[DFT (LDA)] β-germanium nitride (remark: without LO-TO splitting): highest zone-center phonon = 909 cm-1 [experimental value: Ge3N4 (Fd-3m): highest zone-centre phonon 856 cm⁻¹ (powder, Raman spectroscopy)]
[DFT (r2SCAN)] Sn3Ge3N8 [C2], +1% uniaxial strain along [100]: volume = 13.1 Å³/atom
[SevenNet-l3i5+D3(BJ) (machine-learned potential)] LaAgOSe [P3m1]: bulk modulus = 65 GPa
[optB86b-vdW] Pb2NbHfO6 [P4/mmm, No. 123] (remark: doubtful: it includes the strain energy of another functional's geometry): formation energy = -2.45 eV/atom